- alpha-quartz GeO2 (P3121), +0.75% uniaxial strain along [1-100]: HSE06 computed direct gap E_g,dir 5.613 eV [lab value: unstrained GeO2 (hexagonal, quartz type, P3121): band gap = 6.6 eV]
- C14H22Cl2Cu2N4O2 (P-1), at 4 GPa: HSE06+D3(BJ) computed direct gap E_g,dir 1.460 eV
- InBr3, sheet: r²SCAN computed direct gap E_g,dir 3.598 eV
- Cs2ZnGeSe4 (#125): B3LYP computed direct gap E_g,dir 2.849 eV
- Ba2OTe (#129), under biaxial strain of -2% in the (001) plane: HSE06 computed direct gap E_g,dir 2.602 eV, median energy of optical excitations 6.542 eV, strain energy E_s 8.958 meV atom⁻¹, mean in-plane stress σ_∥ (positive = tensile) -2.216 GPa [lab value: Ba2OTe (P4/nmm): optical gap = 2.93 eV (for light polarised perpendicular to c, at an unstated temperature, by optical absorption, on a thin flake of a single crystal)]
- C3H12InN (#160), at p = 3 GPa: evGW@r2SCAN computed direct gap E_g,dir 8.548 eV
- Cs2AuH5 (#107), -3% (001) biaxial strain, out-of-plane dimension fixed: HSE03 computed direct gap E_g,dir 2.007 eV, reciprocal of the direction-averaged inverse hole effective mass 1.288 m_e
- CdPb2ZnO4 (Imm2): HSE06 computed direct gap E_g,dir 2.522 eV
- kesterite Ag2ZnSiS4, under biaxial strain of -1.5% in the (001) plane: r2SCANh computed direct gap E_g,dir 2.940 eV [lab value: unstrained Ag2ZnSiS4 (monoclinic, Pc): band gap = 3.28 eV (direct)]
- C6H8Br4Hg2N2 (#2), with the lattice vectors of C6H8Cl4Hg2N2: DD-RSH-CAM computed direct gap E_g,dir 4.959 eV
- Po2As2Se (#166): HSE06+D3(BJ) computed direct gap E_g,dir 0.249 eV
- ilmenite-type MgGeO3 (#148): HSE06 computed direct gap E_g,dir 6.158 eV, reciprocal of the direction-averaged inverse hole effective mass 1.689 m_e [lab value: MgGeO3 (Pbca): optical gap = 5.68 eV (polycrystal, 295 K, diffuse reflectance)]